Simulation summary

Within DFT (r2SCAN), LiGdAuAl in F-43m, cubic is found to have a maximum spin moment within an atomic sphere of 7.11 μ_B.

LaY2Bi2 in P4/mbm was studied in r²SCAN+rVV10, where its maximum spin moment within an atomic sphere equals 0.22 μ_B and its energy by which the best altermagnetic configuration is favored over the best non-altermagnetic one equals -4.1 meV per magnetic atom.

Within r²SCAN+U, Ra3Fe2O8 in R-3m, rhombohedral is found to have a maximum spin moment within an atomic sphere of 2.36 μ_B.

CoPt2Zn in Cmmm, orthorhombic was studied in DFT (r2SCAN), where its maximum spin moment within an atomic sphere equals 2.18 μ_B.

NbMnRh2 in Pmmn, orthorhombic was studied in DFT (r2SCAN), where its maximum spin moment within an atomic sphere equals 3.81 μ_B.

Mn5Pd6Al in Immm was studied in DFT (r2SCAN), where its maximum spin moment within an atomic sphere equals 4.15 μ_B.

Within r²SCAN+U, AgCoPO4 in I-4, tetragonal is found to have a maximum spin moment within an atomic sphere of 2.53 μ_B.

Within r²SCAN+U, NaYMnWO6 in P21 is found to have a maximum spin moment within an atomic sphere of 4.16 μ_B and an energy by which the best altermagnetic configuration is favored over the best non-altermagnetic one of -2.1 meV per magnetic atom.

Cr3Rh4Ga in I4/mmm, tetragonal was studied in DFT (r2SCAN), where its maximum spin moment within an atomic sphere equals 2.92 μ_B.

RhF4 in Cmmm, orthorhombic was studied in r²SCAN+rVV10, where its maximum spin moment within an atomic sphere equals 0.49 μ_B.

MoCrP2 in P63/mmc was studied in DFT (r2SCAN), where its maximum spin moment within an atomic sphere equals 2.51 μ_B and its energy by which the best altermagnetic configuration is favored over the best non-altermagnetic one equals -207 meV per magnetic atom.

Within DFT (r2SCAN), ZrTiBi in P4/nmm, tetragonal is found to have a maximum spin moment within an atomic sphere of 0.34 μ_B.

L12 UAl3 was studied in DFT (r2SCAN), where its maximum spin moment within an atomic sphere equals 2.31 μ_B.

Cu3(PO4)2 in P-1, triclinic was studied in DFT (r2SCAN), where its maximum spin moment within an atomic sphere equals 0.70 μ_B. In experiments on Cu3(PO4)2 (P-1), the ordered moment is 0.68 μB (for Cu).

Rb3Mn2Cl2F5 in I4/mmm, tetragonal was studied in r²SCAN+U, where its maximum spin moment within an atomic sphere equals 4.21 μ_B.

ZnVP2O7 in P-1 was studied in r²SCAN+U, where its maximum spin moment within an atomic sphere equals 2.24 μ_B.